We ran DFT-r2SCAN on strontium selenite (#62) and found that its volume is 16.6 A^3/atom. When SrSeO3 (P21/m) is measured, the volume is 15.29 Å³/atom (295 K, diffraction).
We ran DFT-r2SCAN on Ba2P (#62) and found that its volume is 35.3 A^3/atom.
We ran r²SCAN+rVV10 on Pd3Bi2Se2 (#12) and found that its volume is 21.8 A^3/atom.
We ran r²SCAN+rVV10 on Hg3SbF6 (#164) and found that its volume is 19.4 A^3/atom.
When WSI4 (#79) is calculated with r²SCAN+rVV10, the volume is 36.5 A^3/atom.
When α-tin monoxide is calculated with HSE06+D3, the volume is 16.4 A^3/atom. Experiment gives it a volume of 17.48 Å³/atom (diffraction).
When AuSiP (R3m) is calculated with DFT-HSE06, the volume is 20.4 A^3/atom.
We ran DFT-PBE on L10 TiRh and found that its volume is 15.0 A^3/atom. Measurements on TiRh (P4/mmm) find a volume of 14.60 Å³/atom (diffraction).
We ran DFT-r2SCAN on LiNiZnSb (#216) and found that its volume is 14.6 A^3/atom.
We ran r²SCAN+rVV10 on AgHg2TaF6 (#162) and found that its volume is 15.7 A^3/atom.
We ran DFT-PBEsol on Zr3Re3Si2B (P-62m) and found that its volume is 14.9 A^3/atom.
When NaAg2As2 (I4/mmm) is calculated with DFT-r2SCAN, the volume is 21.1 A^3/atom.
When ScMgRu2 (Fm-3m) is calculated with DFT-r2SCAN, the volume is 15.6 A^3/atom.
When Na4Bi2Te (P4/mmm) is calculated with optB86b-vdW, the volume is 29.8 A^3/atom.
When Cs2SnSb2 (#72) is calculated with r²SCAN+rVV10, the volume is 46.5 A^3/atom.
When SrCd2As2 (P-3m1) is calculated with r²SCAN+rVV10, the volume is 25.4 A^3/atom.
We ran r²SCAN+rVV10 on Rb3BN2 (#58) and found that its volume is 21.1 A^3/atom.
We ran DFT-r2SCAN on Na5InO4 (#111) and found that its volume is 15.2 A^3/atom.
When Cs2Ga18Se19 (P-6) is calculated with r²SCAN+rVV10, the volume is 31.2 A^3/atom.
We ran DFT-PBEsol on ZrVAs (I4/mmm) and found that its volume is 16.2 A^3/atom.
We ran DFT-r2SCAN on LiTaMnAs (#216) and found that its volume is 12.7 A^3/atom.
When K2NaScO3 (#67) is calculated with r²SCAN+rVV10, the volume is 17.5 A^3/atom.
We ran HSE06+D3 on MgSn2P2 (#166) and found that its volume is 21.0 A^3/atom.
We ran DFT-r2SCAN on Er7Tl (#225) and found that its volume is 29.4 A^3/atom.